Simulation summary

formula & space group & case & functional & volume [Å³/atom] & measured \\
\hline
Na2PtO3 & Fddd & -2% biaxial strain in the (001) plane & GGA-PBE & 11 & unstrained Na2PtO3 (Fddd): volume = 11.17 Å³/atom (diffraction) \\
MAX-phase Cr$_2$CGe & - & - & rSCAN & 11 & - \\
lithium hydride & Fm-3m, No. 225 & -1% biaxial strain in the (111) plane & GGA-PBE & 8 & unstrained LiH (Fm-3m): volume = 8.16 Å³/atom (diffraction) \\
ZnMgTe$_2$ & P3m1, No. 156 & - & GGA-PBEsol & 31 & - \\
Cd2BiCl & R3m & - & LDA & 32 & - \\
molybdenum monocarbide & P6$_3$mc, No. 186 & - & PET-OMat-S (machine-learned potential) & 12 & - \\
In$_3$B$_5$N$_8$ & P3m1, No. 156 & - & r2SCAN+D3(BJ) & 11 & - \\
ZnMg$_2$Cl$_6$ & C2/m, No. 12 & +2% biaxial strain in the (100) plane & PBE+D3(BJ) & 22 & - \\
tungsten(VI) sulfide & Pm-3m, No. 221 & - & PET-OMat-S (machine-learned potential) & 26 & - \\
Pd$_4$GeSn & P-6m2, No. 187 & - & GGA-PBEsol & 16 & - \\
Cu$_2$AgCo & R-3m, No. 166 & - & PET-OMat-S (machine-learned potential) & 13 & - \\
m-zirconium oxide & - & +2.25% biaxial strain in the (001) plane & LDA & 12 & unstrained ZrO2 (P21/c): volume = 11.88 Å³/atom (diffraction) \\
Nb2S3Se & P3m1 & P3m1 order with 20% unlike pairs & GFN1-xTB (tight binding) & 16 & - \\
zinc silicon nitride & P3m1, No. 156 & +1.2% biaxial strain in the (0001) plane & GGA-PBEsol & 11 & - \\
SnTaS$_2$ & P6$_3$/mmc, No. 194 & +1% biaxial strain in the (0001) plane & GGA-PBEsol & 21 & unstrained SnTaS2 (P63/mmc): volume = 20.49 Å³/atom (diffraction) \\
fluorite calcium difluoride & - & - & r2SCAN+D3(BJ) & 13 & volume = 13.50 Å³/atom (100 K, diffraction) \\
Ni$_3$PdSi$_4$ & Pm, No. 6 & -1% biaxial strain in the (100) plane & GGA-PBE & 13 & - \\
Al$_2$PAs & P3m1, No. 156 & -2% uniaxial strain along [0001] & GGA-PBE & 22 & - \\
GeSi$_9$C$_4$ & Cm, No. 8 & +1.5% biaxial strain in the (100) plane & PET-MAD-S 1.6 (machine-learned potential) & 14 & - \\
NbTiC$_2$ & P4/mmm, No. 123 & - & MACE-MPA-0 (machine-learned potential) & 11 & - \\
TiPbO$_2$S & Pmm2, No. 25 & - & rev-vdW-DF2 & 16 & - \\
Mo$_2$WN$_3$ & C2/m, No. 12 & C2/m order with 50% unlike pairs & PET-OMAD-S (machine-learned potential) & 10 & - \\
wurtzite tin monocarbide & - & - & GGA-PBEsol & 16 & - \\
C15 Zn$_2$Zr & Fd-3m, No. 227 & - & r2SCAN+SOC & 16 & volume = 16.86 Å³/atom (diffraction) \\